Computed values

Within DFT (PBE), a neutral vacancy on the N sublattice (site 3 of 3) in Ga2Al2N3P (Cm, No. 8) (cell size N_atoms = 32) is found to have an average outward relaxation of the first-neighbor shell around the defect of 0.001 Å and a largest displacement of a host atom of 0.202 Å.

Within DFT (PBEsol), a (100) film of TiSi (about 10 Å thick, with Cu for the outermost Si) is found to have a net magnetic moment μ of 0.09 Bohr magnetons per atom.

ScGaO3 (R32, No. 155) was studied in MACE-MPA-0 (machine-learned potential), where its formation enthalpy equals -2.79 eV atom⁻¹.

Within DFT (PBEsol), In2Ga9GeAs12 (P3m1) (far pair) is found to have a pair binding energy (negative = bound) of 0.068 eV.

A neutral vacancy on the Be sublattice (site 2 of 3) in Be3Ti (C2/m, No. 12) (36-atom cell, Be-rich growth conditions) was studied in r2SCAN+rVV10 (remark: doubtful: it includes the strain energy of another functional's geometry), where its defect formation energy equals 1.64 eV.

the 4H-zinc monosulfide (11-20) surface (7.7 Å thick) was studied in HSE06@PBE, where its electron affinity (EA) equals 3.33 eV. In the lab, ZnS (phase not stated) shows an electron affinity of 4 eV.

Within DFT (PBE), the PtCu4 (001) surface (Immm, No. 71) (19.7 Å thick) is found to have a ⟨d_NN⟩ of 2.552 Å, a distance between the top and bottom atomic planes of the slab of 18.36 Å and a smallest interatomic separation of 2.528 Å.

CsLaSi4 (C2221) was studied in DFT-LDA, where its calculated energy gap equals 0.00 eV.

A neutral Sc vacancy (site 1 of 3) in Sc6InAlN8 (Pmmm) (32-atom cell) was studied in DFT (PBE), where its average outward relaxation of the first-neighbor shell around the defect equals 0.154 Å and its largest displacement of a host atom equals 0.196 Å.

PdS2 (palladium disulfide) (Pbca, No. 61) was studied in DFT (PBE), where its DOS near E_F (about ±0.4 eV) equals 0.131 states/eV per atom.

VSnS3Se (P2_1/m, No. 11) was studied in PBE+D3(BJ), where its cell parameter a equals 6.374 Å, its unit cell dimension b equals 3.472 Å, its lattice parameter c equals 11.06 Å, its volumetric mass density equals 4.679 g/cm3, its ⟨d_NN⟩ equals 2.435 Å and its lattice parameter β (conventional cell) equals 91.67 °.

A sheet of Sn2SSe3 (P21/m) (3 layers) was studied in r2SCAN+D3(BJ), where its ⟨d_NN⟩ equals 2.648 Å, its thickness t measured between outermost atomic centres equals 15.58 Å and its mean interlayer distance equals 6.197 Å.

the WC-type molybdenum mononitride (11-20) surface (8.6 Å thick) was studied in DFT (PBE), where its ⟨d_NN⟩ equals 2.125 Å, its distance between the top and bottom atomic planes of the slab equals 7.066 Å and its smallest interatomic separation equals 2.084 Å.

the BaCoNiAs2 (100) surface (I-4m2, No. 119) (8.1 Å thick) was studied in DFT (PBE), where its net magnetic moment μ equals 0.04 Bohr magnetons per atom.

Within DFT (PBEsol), Ta replacing Zr in tetragonal zirconium(IV) oxide (12.5% Ta doping) is found to have a net spin magnetisation per cell of 0.905 Bohr magnetons.

A neutral vacancy on the Ti sublattice in ordered Zr0.5Ti0.5N (P-6m2, No. 187) (vs. pure elements, 36 atoms/cell) was studied in PET-OMat-S (machine-learned potential), where its defect formation energy equals 4.25 eV.

Within DFT (PBE), Zn substituting for Ga in GaAlN2 (R3m) (1 in 7) is found to have a ΔE_sub of 2.45 eV.

Within r2SCAN+D4, CuAg3Br4 (P-43m, No. 215) is found to have a hole effective mass m_h* harmonically averaged over directions of 0.809 m₀, a G_H of 1.69 GPa, a VRH Young's modulus of 5.01 GPa, a highest zone-center phonon frequency of the computed cell of 153.9 cm^-1, a mixing energy relative to AgBr and CuBr in the F-43m structure of 2.057 meV atom⁻¹ and a Poisson's ratio (Voigt–Reuss–Hill average) of 0.478.

An isolated sheet of ordered Al0.75Ga0.25Te was studied in DFT-LDA, where its electron affinity (EA) equals 3.74 eV.

Within PBE+D3(BJ), an isolated sheet of aurivilliusite (Hg2OI) (layer count 2) (remark: doubtful: the cells may differ in a second way, such as a distortion that only some of them made, so their differences needn't come from the stated change) is found to have an ionization potential (IP) of 6.00 eV.

Ba3SrNb2O9 (P-3m1) was studied in DFT (PBE), where its cell parameter a equals 5.995 Å and its lattice parameter c equals 7.759 Å.

Within AM05, MgZn2-type YRe2 is found to have a calculated energy gap of 0.00 eV. Measurements on it find a band gap of 0 eV (C14, a metal, no gap).

The (10-10) surface of Sc2AlN3 (P-3m1) (13.4 Å film) was studied in MS2 (remark: doubtful: it includes the strain energy of another functional's geometry), where its γ_surf equals 3.33 J m⁻².

Within DFT (PBEsol), Cd replacing Al in cubic aluminium nitride (F-43m, No. 216) (substitution level 1/16) is found to have a cell parameter a of 4.417 Å, a doped-site bond distance d_avg, averaged over the 4 nearest neighbours of 2.167 Å and a volume change per atom of 2.729 %.

Within DFT (PBE), the Si5C (100) surface (Imm2, No. 44) (3.5 Å thick) is found to have an electron affinity (EA) of 4.32 eV.

Within HSE06@PBE, the (001) surface of α-cristobalite GeO2 (P41212) (5.5 Å film) is found to have a calculated energy gap of 3.74 eV. In the lab, bulk GeO2 (rutile, P42/mnm) shows a band gap of 4.68 eV (10 K, optical absorption).

A neutral vacancy on the As sublattice in GaAs (gallium monoarsenide) (Cmc2_1, No. 36) ((10-10) biaxial strain ε = +1%, 32-atom cell, As-rich limit) was studied in PBEsol+D3 (remark: doubtful: it includes the strain energy of another functional's geometry), where its defect formation energy equals 3.19 eV.

Within HSE06@PBE, the (100) surface of Zn4Se2TeS (I-42m) (8.5 Å film) is found to have a calculated direct gap E_g,dir of 1.331 eV.

the chalcopyrite silver gallium disulfide (110) surface (8.2 Å thick) was studied in DFT (PBE), where its γ_surf equals 0.33 J m⁻².

the tellurium-I (0001) surface (6.0 Å thick) was studied in DFT (PBE) (remark: doubtful), where its ⟨d_NN⟩ equals 3.090 Å and its smallest interatomic separation equals 3.090 Å.

The (110) surface of KRbAu2 (Fm-3m) (14.5 Å film) was studied in PBE+D3, where its electron affinity (EA) equals 2.65 eV.

Within PBE+D3(BJ), TaMoS4 (P-6m2, No. 187) (at a (0001) biaxial strain of -1.2%) (remark: doubtful) is found to have a DOS near E_F (about ±0.4 eV) of 0.324 states/eV per atom.